* TiFe [Pm$\bar{3}$m]: the RPA on formation and cohesion (on r²SCAN's orbitals) (remark: from hcp Ti) energy of formation from the elements within the RPA -0.36 eV atom⁻¹; vs observed: formation enthalpy = -45 kJ/mol (at 298 K, by solution calorimetry)